ordered CdS0.8Se0.2 (Cm), under biaxial strain of +1% in the (010) plane
functional: DFT (PBEsol)
V/N: 25.7 Å³/atom

Cr3Ge2 (P-6m2)
functional: PET-OMat-S (machine-learned potential)
V/N: 14.2 Å³/atom

TaScBa2O6 (Pmm2), [100] axis strained uniaxially by +3%
functional: DFT (r2SCAN)
V/N: 14.3 Å³/atom

B2AlP2As (P3m1), [0001] axis strained uniaxially by +1.2%
functional: TPSS
V/N: 15.4 Å³/atom

C54 Al2Ru, [100] axis strained uniaxially by +1%
functional: DFT (r2SCAN)
V/N: 13.8 Å³/atom

TaAu3Se3S (R3m)
functional: DFT (PBE)
V/N: 28.4 Å³/atom

IrMn3 (P63/mmc)
functional: PW91
V/N: 11.7 Å³/atom

ordered Ge0.25Si0.75 (P-4m2)
functional: GFN1-xTB (tight binding)
V/N: 22.6 Å³/atom

GaTi3O6 (R3)
functional: DFT (PBEsol)
V/N: 10.2 Å³/atom

In2Li3 (R-3m)
functional: vdW-DF-C09
V/N: 18.9 Å³/atom
measured: volume 19.18 Å³/atom (diffraction)

Al5V2 (P4/mbm), [100] axis strained uniaxially by +0.5%
functional: DFT (PBEsol)
V/N: 15.5 Å³/atom

Al2Mg (Fd-3m), under biaxial strain of +1.5% in the (001) plane
functional: MACE-MPA-0 (machine-learned potential)
V/N: 19.0 Å³/atom

monoclinic Nb6C5
functional: DFT (PBE)
V/N: 12.4 Å³/atom
measured: volume 12.00 Å³/atom (diffraction)

Pt3La3As4 (I-43d)
functional: MACE-MPA-0 (machine-learned potential)
V/N: 23.0 Å³/atom

BiSbSeTe2 (C2/m)
functional: PBE+D3(BJ)
V/N: 30.6 Å³/atom

In3PAs2 (P3m1), +1.5% biaxial strain in the (0001) plane
functional: RPBE
V/N: 30.5 Å³/atom

anatase TiO2 (I41/amd), [001] axis strained uniaxially by -2.4%
functional: Buckingham (force field)
V/N: 11.2 Å³/atom
measured: unstrained TiO2 (I41/amd): volume 12.01 Å³/atom (diffraction)

ordered Cd0.5Zn0.5O (P4/mmm)
functional: vdW-DF-C09
V/N: 11.9 Å³/atom

LaIr3Ge2 (P6/mmm)
functional: optB88-vdW
V/N: 18.3 Å³/atom

W6C5 (C2/m)
functional: PET-OMAD-S (machine-learned potential)
V/N: 10.7 Å³/atom

zinc blende Si0.5Ge0.5
functional: DFT (PBEsol)
V/N: 21.5 Å³/atom

VTiNb2O8 (Pmmm)
functional: DFT (PBE)
V/N: 11.3 Å³/atom

BaSrNiF6 (Aea2)
functional: PBE+U
V/N: 16.8 Å³/atom

AlB7N8 (Imm2), at 6 GPa
functional: PBE+D3(BJ)
V/N: 8.4 Å³/atom